DFT (PBEsol) predicts that tetragonal PbSrTi2O6 [P4mm] has a unit-cell parameter a of 3.899 Å, a lattice parameter c of 7.906 Å, a density of 6.724 g/cm^3, an avg. NN distance rNN of 2.056 Å, a shortest O nearest-neighbour distance of 1.840 Å and a distance from O to its farthest first-shell neighbor of 2.106 Å.

DFT (PBEsol) predicts that CuPt-ordered InGaAs2 (uniaxial [0001] strain of +1.5%) has a unit-cell parameter a of 4.147 Å, a lattice parameter c of 20.75 Å, a density of 5.391 g/cm^3, an avg. NN distance rNN of 2.518 Å, a shortest In nearest-neighbour distance of 2.593 Å and a distance from In to its farthest first-shell neighbor of 2.652 Å.

DFT (PBE) predicts that wurtzite lithium chloride (uniaxial [0001] strain of +1.6%) has a unit-cell parameter a of 3.904 Å, a lattice parameter c of 6.378 Å, a density of 1.672 g/cm^3, an avg. NN distance rNN of 2.387 Å, a shortest Li nearest-neighbour distance of 2.387 Å and a distance from Li to its farthest first-shell neighbor of 2.403 Å. When LiCl (P63mc) is measured, a = 3.852, c = 6.118 Å (film, 223 K, powder X-ray diffraction). When unstrained LiCl (rock salt, Fm-3m) is measured, the density is 2.068 g/cm³ (295 K, X-ray density).

DFT (r2SCAN) gives monoclinic W3MoGe2Si6 [C2/m] (-3% equibiaxial strain in (100)) a unit-cell parameter a of 8.604 Å, a unit-cell parameter b of 3.142 Å, a lattice parameter c of 12.16 Å, a density of 10.11 g/cm^3, an avg. NN distance rNN of 2.553 Å and a shortest Si nearest-neighbour distance of 2.535 Å.

DFT (PBEsol) predicts that orthorhombic zirconium titanate [Pmma] (-1.5% equibiaxial strain in (001)) has a unit-cell parameter a of 3.835 Å, a unit-cell parameter b of 3.821 Å, a lattice parameter c of 10.36 Å, a density of 4.444 g/cm^3, an avg. NN distance rNN of 1.979 Å and a shortest Zr nearest-neighbour distance of 2.006 Å. When unstrained ZrTiO4 (orthorhombic, Pbcn) is measured, the density is 5.15 g/cm³ (theoretical density from unit cell).

DFT (PBEsol) gives orthorhombic Y2In3GaAs6 [Pmm2] (under an applied pressure of 4 GPa) a unit-cell parameter a of 3.989 Å, a unit-cell parameter b of 5.430 Å, a lattice parameter c of 11.81 Å, a density of 6.759 g/cm^3, an avg. NN distance rNN of 2.746 Å and an average distance from the As site to its 6 nearest neighbors of 2.803 Å.

DFT (PBE) predicts that CdMn3Se4 [P3m1] has a unit-cell parameter a of 4.254 Å, a lattice parameter c of 13.72 Å, a density of 4.581 g/cm^3, an avg. NN distance rNN of 2.574 Å, a shortest Se nearest-neighbour distance of 2.545 Å and a distance from Se to its farthest first-shell neighbor of 2.681 Å.

DFT (r2SCAN) gives monoclinic W2MoGeSi5 [Cm] a unit-cell parameter a of 12.06 Å, a unit-cell parameter b of 4.569 Å, a lattice parameter c of 4.549 Å, a density of 9.121 g/cm^3, an avg. NN distance rNN of 2.589 Å and a conventional unit cell angle β of 100.6 degrees.

rev-vdW-DF2 predicts that trigonal W4SeTe7 [P3m1] has a unit-cell parameter a of 3.506 Å, a lattice parameter c of 27.98 Å, a density of 9.523 g/cm^3, an avg. NN distance rNN of 2.707 Å, a shortest Te nearest-neighbour distance of 2.731 Å and a distance from Te to its farthest first-shell neighbor of 2.739 Å.

DFT (r2SCAN) predicts that monoclinic Ni3In2Bi2 [C2/m] has a unit-cell parameter a of 12.45 Å, a unit-cell parameter b of 4.189 Å, a lattice parameter c of 5.412 Å, a density of 10.17 g/cm^3, an avg. NN distance rNN of 2.678 Å and a conventional unit cell angle β of 107.7 degrees.

DFT (PBEsol) gives hexagonal InAlO3 [P63/mmc] (+1% equibiaxial strain in (0001)) a unit-cell parameter a of 3.288 Å, a lattice parameter c of 11.80 Å, a density of 5.704 g/cm^3, an avg. NN distance rNN of 1.942 Å, a shortest In nearest-neighbour distance of 2.181 Å and a distance from In to its farthest first-shell neighbor of 2.181 Å.

DFT (PBEsol) gives orthorhombic CoFe [Cmmm] a unit-cell parameter a of 2.779 Å, a unit-cell parameter b of 3.975 Å, a lattice parameter c of 3.939 Å, a density of 8.761 g/cm^3, an avg. NN distance rNN of 2.410 Å and a shortest interatomic distance involving Co of 2.410 Å. Experiment gives CoFe (phase not stated) a density of 8031 kg/m³.

DFT (PBEsol) gives PtPdNi2Si4 [Pm] a unit-cell parameter a of 5.357 Å, a unit-cell parameter b of 3.436 Å, a lattice parameter c of 5.803 Å, a density of 8.258 g/cm^3, an avg. NN distance rNN of 2.339 Å and a conventional unit cell angle β of 90.03 degrees.

DFT (PBEsol) predicts that fct CoPt has a unit-cell parameter a of 2.659 Å, a lattice parameter c of 3.676 Å, a density of 16.24 g/cm^3 and an avg. NN distance rNN of 2.629 Å. As measured, it has a = 2.691, c = 3.684 Å (diffraction). As measured, CoPt (phase not stated) has a density of 15.7 g/cm³ (X-ray density).

DFT (PBEsol) gives K2AgSbCl6 [Fm-3m] a unit-cell parameter a of 10.46 Å, a density of 3.017 g/cm^3, an avg. NN distance rNN of 2.830 Å, a shortest K nearest-neighbour distance of 3.700 Å and a distance from K to its farthest first-shell neighbor of 3.700 Å.

DFT (PBEsol) gives rhombohedral LaY3O6 [R3] (R3 atomic arrangement with 50% mixed pairs) a unit-cell parameter a of 5.861 Å, a lattice parameter c of 15.03 Å, a density of 5.590 g/cm^3 and an avg. NN distance rNN of 2.239 Å.

DFT (PBEsol) gives orthorhombic PdAuSn8 [C222] (+1.5% equibiaxial strain in (001)) a unit-cell parameter a of 6.599 Å, a unit-cell parameter b of 11.75 Å, a lattice parameter c of 6.334 Å, a density of 8.471 g/cm^3, an avg. NN distance rNN of 2.806 Å and a shortest Sn nearest-neighbour distance of 2.797 Å.

DFT (PBEsol) gives MoSi2-type Au2Al (uniaxial [001] strain of -3%) a unit-cell parameter a of 3.376 Å, a lattice parameter c of 8.501 Å, a density of 14.43 g/cm^3, an avg. NN distance rNN of 2.724 Å, a shortest Al nearest-neighbour distance of 2.746 Å and a distance from Al to its farthest first-shell neighbor of 3.376 Å.

DFT (PBE) gives LaFe9Si4 [I4/mcm] a unit-cell parameter a of 7.849 Å and a lattice parameter c of 11.54 Å.

DFT (PBE) gives rhombohedral zinc silicon nitride [R3m] (-1.6% equibiaxial strain in (0001)) a unit-cell parameter a of 3.040 Å, a lattice parameter c of 15.79 Å, a density of 4.789 g/cm^3, an avg. NN distance rNN of 1.783 Å, a shortest N nearest-neighbour distance of 1.658 Å and a distance from N to its farthest first-shell neighbor of 2.119 Å.

DFT (PBE) predicts that tetragonal MgY2Ni2 [P4/mbm] has a unit-cell parameter a of 7.323 Å and a lattice parameter c of 3.766 Å.

DFT (PBE) gives cubic Mn6FeNi [Pm-3] (remark: doubtful) a unit-cell parameter a of 4.407 Å, a density of 8.615 g/cm^3 and an avg. NN distance rNN of 2.260 Å.

DFT (PBE) predicts that cubic PbLi2Sn [Fm-3m] has a unit-cell parameter a of 7.021 Å, a density of 6.522 g/cm^3, an avg. NN distance rNN of 3.040 Å, a shortest Li nearest-neighbour distance of 3.040 Å and a distance from Li to its farthest first-shell neighbor of 3.040 Å.

DFT (PBEsol) predicts that Cd5S2Se2Te [I-4m2] has a unit-cell parameter a of 4.300 Å, a lattice parameter c of 30.19 Å, a density of 5.425 g/cm^3, an avg. NN distance rNN of 2.599 Å, a shortest S nearest-neighbour distance of 2.551 Å and a distance from S to its farthest first-shell neighbor of 2.556 Å.

DFT (PBE) gives hexagonal OsBC [P63mc] a unit-cell parameter a of 2.762 Å, a lattice parameter c of 8.005 Å, a density of 13.38 g/cm^3 and an avg. NN distance rNN of 1.810 Å.

DFT (PBEsol) predicts that α-caesium chloride (-1.5% equibiaxial strain in (111)) has a unit-cell parameter a of 4.050 Å, a density of 4.211 g/cm^3, an avg. NN distance rNN of 3.484 Å, a shortest Cs nearest-neighbour distance of 3.484 Å, a distance from Cs to its farthest first-shell neighbor of 3.575 Å and an out-of-plane strain ε⊥ for the (111) orientation of 1.406 %. In the lab, unstrained CsCl (CsCl type, Pm-3m) shows a density of 3.99 g/cm³ (293 K, X-ray density). In the lab, unstrained CsCl (Pm-3m) shows a = 4.123 Å.

DFT (LDA) predicts that a sheet of HfZrSe10 has a unit-cell parameter a of 3.638 Å, a unit-cell parameter b of 12.11 Å, an avg. NN distance rNN of 2.533 Å, a distance between the outermost atomic planes of 5.028 Å, a shortest Hf nearest-neighbour distance of 2.673 Å and a distance from Hf to its farthest first-shell neighbor of 2.701 Å.

DFT (r2SCAN) gives tetragonal CdZnSe2 [P-4m2] (+3% equibiaxial strain in (001)) a unit-cell parameter a of 4.271 Å, a lattice parameter c of 5.735 Å, a density of 5.330 g/cm^3, an avg. NN distance rNN of 2.535 Å, a shortest Zn nearest-neighbour distance of 2.496 Å and a distance from Zn to its farthest first-shell neighbor of 2.496 Å.

DFT (PBEsol) predicts that rhombohedral yttrium monoaluminate [R-3c] (uniaxial [0001] strain of -1.2%) has a unit-cell parameter a of 5.268 Å, a lattice parameter c of 12.45 Å, a density of 5.459 g/cm^3, an avg. NN distance rNN of 1.954 Å, a shortest Al nearest-neighbour distance of 1.884 Å and a distance from Al to its farthest first-shell neighbor of 1.884 Å. Experiment gives unstrained YAlO3 (perovskite, Pnma) a density of 5.35 g/cm³ (from unit-cell volume).

r2SCAN+D3(BJ) gives trigonal InGaSe2 [P3m1] a unit-cell parameter a of 3.882 Å, a lattice parameter c of 24.76 Å, a density of 5.278 g/cm^3 and an avg. NN distance rNN of 2.544 Å.

DFT (PBEsol) gives HfZrN2 [C2/m] (+2.4% biaxial strain in the (010) plane) a unit-cell parameter a of 10.86 Å, a unit-cell parameter b of 3.144 Å, a lattice parameter c of 5.686 Å, a density of 10.35 g/cm^3, an avg. NN distance rNN of 2.256 Å and a shortest Zr nearest-neighbour distance of 2.281 Å.

DFT (PBEsol) predicts that tetragonal NbRu (under an applied pressure of 6 GPa) has a unit-cell parameter a of 3.008 Å, a lattice parameter c of 3.340 Å, a density of 10.66 g/cm^3, an avg. NN distance rNN of 2.704 Å, a shortest Ru nearest-neighbour distance of 2.704 Å and a distance from Ru to its farthest first-shell neighbor of 3.340 Å. In experiments on NbRu (P4/mmm) at ambient pressure, a = 3, c = 3.38 Å (diffraction).